Simulation summary

formula; space group; method; remark; volume [Å³/atom]; experiment
SrAgAl2Si; Imm2; r2SCAN; -; 20.8; -
KLiCu2Cl4; I222; r2SCAN; -; 23.7; -
Ga2BP2As; I-4m2; PBEsol; -; 17.7; -
triclinic AgInMgTe3; P1; MACE-MPA-0+D3(BJ) (machine-learned potential); -; 33.4; -
LaIr2GeSi; I4mm; PBEsol; -; 17.7; -
rock-salt CeSb; -; r2SCAN; -; 34.0; -
monoclinic S2Sc6SeTe3; C2/m; r2SCAN; -; 21.8; -
Ta2Nb5Pd; I4/mmm; r2SCAN; -; 17.5; -
triclinic Br2Pb3Se2; P-1; PET-MAD-S 1.6 (machine-learned potential); -; 35.6; -
LiAlSi2O6; C222; PBEsol; -; 13.2; LiAlSi2O6 (C2/c): volume 9.76 Å³/atom (298 K, diffraction)
triclinic Co2FeNi6; P-1; r2SCAN; -; 10.7; -
tetragonal Al4Ir8Mo2NbW; I4/mmm; PBEsol; -; 14.1; -
monoclinic Al2As6BIn3; Cm; HSE06; -; 23.8; -
Na2TlNbO4; I-42m; MACE-MPA-0 (machine-learned potential); doubtful: it relaxed to a cell whose proportions differ from the given one's by over 8%; 18.0; -
cubic CeCl6Cs2; Fm-3m; HSE06; -; 35.8; CeCl6Cs2 (P-3m1): volume 32.48 Å³/atom (diffraction)
monoclinic MnNiPd6S8; P2/m; r2SCAN; -; 17.2; -
Sn3Se2S4; P-1; r2SCAN+D3(BJ); -; 24.1; -
tetragonal CsFeH4Rb; I-4m2; MACE-MPA-0 (machine-learned potential); -; 23.1; -
tetragonal AgLiRb2Te2; P-4m2; HSE06; -; 32.9; -
triclinic Ba8Hg3O12Zn; P1; MACE-MPA-0 (machine-learned potential); -; 20.3; -
HfSn2SiO8; Immm; SevenNet-l3i5 (machine-learned potential); -; 11.5; -
hexagonal As2Ti6Zn; P-62m; r2SCAN+D3(BJ); -; 15.7; -
CsIO3; Pmn21; HSE06; -; 21.3; CsIO3 (R3m): volume 20.37 Å³/atom (296 K, diffraction)
monoclinic Cd5HgS3Se2Te; Cm; Stillinger-Weber (force field); -; 27.2; -